Computed values

Within MACE-MPA-0 (machine-learned potential), V3C2 [Pnma] is found to have a formation energy of -0.46 eV/atom.
FeNiB [Ima2] (-1.2% uniaxial strain along [010]) was studied in LDA, where its magnetic moment equals 0.75 μB/atom.
Na2CO3 [C2/m] (+1.2% biaxial strain in the (100) plane) was studied in r2SCAN, where its electron effective mass equals 0.61 m_e.
Within HSE06@PBE, Ga2AlSb3 [Pm] (uniaxial strain ∥ [001]: +2%, transverse dimensions constant) is found to have a computed band gap of 0.76 eV.
Within PBE, δ′-NbN [P63/mmc] is found to have a resistivity times mean free path, ρλ (in the basal plane) of 25.57 10⁻¹⁶ Ω m² and a resistivity times mean free path, ρλ (along c) of 16.99 10⁻¹⁶ Ω m².
rock-salt CsCl [Fm-3m] (at 4 GPa) was studied in PET-MAD-S 1.6+D3(BJ) (machine-learned potential) (remark: without LO-TO splitting), where its highest zone-center phonon equals 155 cm-1. Experimentally, CsCl (Pm-3m) has a highest zone-centre phonon of 101 cm⁻¹ (film, far-infrared transmission).
TiSSe [P3m1] (constrained to the ZrSSe lattice) was studied in optB88-vdW, where its lowest optical phonon at the zone centre (negative if imaginary) equals 47.90 cm⁻¹.
Ti2RhCu [P4/mmm] was studied in MACE-MPA-0 (machine-learned potential), where its bulk modulus equals 144 GPa.
Within PBE, TiWO5 [Cc] (+2.4% (100) biaxial strain) is found to have a hole mass (harmonic mean over directions) of 3.228 m_e, an energy relative to the unstrained cell of 8.088 meV/atom and a mean in-plane stress, positive in tension of 4.644 GPa.
Within PBEsol, InAl4BN6 [P3m1] (remark: doubtful: it includes the strain energy of another functional's geometry) is found to have a formation energy of -0.98 eV/atom.
Within PBEsol, SiC [P3m1] (+2.25% shear strain between [0001] and [1-100]) is found to have a mean distance to the nearest neighbour of 1.880 Å, a shortest distance from Si to its first shell of neighbours of 1.878 Å and a longest distance from Si to its first shell of neighbours of 1.895 Å.
TiHfGe2Si2 [C2] was studied in rSCAN, where its computed band gap equals 0.00 eV.
hexagonal WC [P-6m2] was studied in PET-MAD-S 1.6 (machine-learned potential) (remark: without LO-TO splitting), where its highest zone-center phonon equals 593 cm-1.
TiOCl [Pmmn] (+3% biaxial strain in (001), no Poisson relaxation) was studied in rVV10 (remark: doubtful), where its energy relative to the unstrained cell equals 15.54 meV/atom.
Within PET-OMat-S (machine-learned potential), a sheet of InGaSSe (+2% uniaxial strain along a shortest lattice vector) is found to have an energy relative to the unstrained cell of 1.916 meV/atom and a uniaxial stress, positive in tension of 0.957 N/m.
Within HSE06, Zn2As2O7 [C2/m] is found to have a computed smallest direct gap of 4.426 eV.
An ultrathin sheet of CdNi2Br6 (+2% in-plane uniaxial strain perpendicular to the shortest lattice vector) was studied in LDA, where its ionization potential equals 6.00 eV.
CoPdCu [P3m1] was studied in PW91, where its density of states within about 0.2 eV of the Fermi level equals 1.048 states/eV per atom, its mean Fermi velocity equals 3.116 10⁵ m/s, its spin polarisation near the Fermi level equals -66.17 % and its largest spin moment on one atom equals 1.809 μB.
BeCl2 [P3121] was studied in SevenNet-l3i5 (machine-learned potential), where its formation energy equals -1.41 eV/atom. In experiments on BeCl2 (phase not stated), the formation enthalpy is -1.768 eV/atom (298 K).
Within HSE06@PBE, CaSO4 [Pmn21] is found to have a computed smallest direct gap of 7.795 eV.
Within PBE+D3(BJ), LiInO2 [P4/nmm] (+0.75% biaxial strain in the (001) plane) (remark: doubtful) is found to have a mean electronic relative permittivity of 4.614.
Within PET-OMat-S (machine-learned potential), Zn2SSe [P3m1] (remark: without LO-TO splitting) is found to have a highest zone-center phonon of 283 cm-1.
PtNi3Si4 [R3] was studied in PBEsol, where its volume equals 12.0 Å³/atom.
Within MACE-MPA-0 (machine-learned potential), Zr2CrN [P63/mmc] is found to have a bulk modulus of 73 GPa.
Within PBE+D3(BJ), SrI2 [Fm-3m] (+3% (001) biaxial strain) (remark: doubtful) is found to have an electron effective mass of 0.54 m_e.
VO2 [I4/m] (pressure: 5 GPa) was studied in PBE, where its largest spin moment on one atom equals 0.771 μB.
fluorite ZrO2 was studied in GW (G0W0 from PBE), where its computed band gap equals 4.77 eV. As measured, it has a band gap of 5.8 eV (cubic fluorite, indirect).
Y6ScInN8 [C2/m] (-1% (001) biaxial strain) was studied in PBEsol, where its longest distance from Sc to its first shell of neighbours equals 2.337 Å and its strain normal to the (001) plane equals 0.574 %.
Within MS2, NaSb [P63/mmc] (remark: doubtful: it includes the strain energy of another functional's geometry) is found to have a formation energy of 0.41 eV/atom. As measured, NaSb (P21/c) has a formation enthalpy of -66.2 kJ/mol.
Within PET-MAD-S 1.6 (machine-learned potential), ZrTi2NbN4 [Cmmm] is found to have a bulk modulus of 242 GPa.
Within PBE+SOC, a sheet of SnO (+2.25% uniaxial strain in its plane, at right angles to a shortest lattice vector) is found to have a computed smallest direct gap of 3.114 eV.
Mg4SnN4 [P-43m] was studied in PBE (remark: doubtful), where its lowest optical phonon at the zone centre (negative if imaginary) equals 118.7 cm⁻¹.